{"compound": "VW3Cr4", "space_group": "P4/mmm", "system": "(110) surface, 8.4 Å film", "method": "HSEsol", "calculated band gap [eV]": 0.00}
{"compound": "cesium manganese tribromide (CsMnBr3)", "space_group": "P63/mmc", "method": "Hartree-Fock", "remark": "not the ground state", "calculated band gap [eV]": 11.92}
{"compound": "TiNbC", "space_group": "R3m", "method": "PBEsol", "calculated band gap [eV]": 0.00}
{"compound": "Al7P4Sb3", "space_group": "R3", "method": "PBEsol", "calculated band gap [eV]": 1.15}
{"compound": "ZrAu2Ga", "space_group": "Fm-3m", "system": "(110) surface, 9.3 Å film", "method": "r2SCAN+rVV10+SOC", "calculated band gap [eV]": 0.00}
{"compound": "Zr3C2N", "space_group": "P-3m1", "system": "(10-10) surface, 8.5 Å film", "method": "r2SCAN", "calculated band gap [eV]": 0.00}
{"compound": "Ni2Cu2Al3", "space_group": "R3m", "method": "HSE06", "calculated band gap [eV]": 0.00}
{"compound": "CrPd3Cu3", "system": "(0001) slab, ~11 Å thick, indexed on the ordered crystal's axes, outermost Cr replaced by Ti", "method": "PBEsol+DMFT", "calculated band gap [eV]": 0.00}
{"compound": "InGa2AlS6", "space_group": "C2/c", "system": "(001) surface plane, 12.4-Å-thick slab", "method": "HSE06", "calculated band gap [eV]": 2.58}
{"compound": "Hf2Mo3Ge4", "space_group": "P21/c", "system": "(010) surface plane, 10.2-Å-thick slab", "method": "HSE06", "calculated band gap [eV]": 0.00}
{"compound": "NbW4Mo", "space_group": "Cmm2", "system": "(100) surface plane, 9.5-Å-thick slab", "method": "r2SCAN+SOC", "calculated band gap [eV]": 0.00}
{"compound": "ilmenite-type calcium tin oxide", "system": "(11-20) surface plane, 5.5-Å-thick slab", "observed": "bulk CaSnO3 (R-3): band gap 4.4 eV (powder, optical absorption)", "method": "HSE06", "calculated band gap [eV]": 3.87}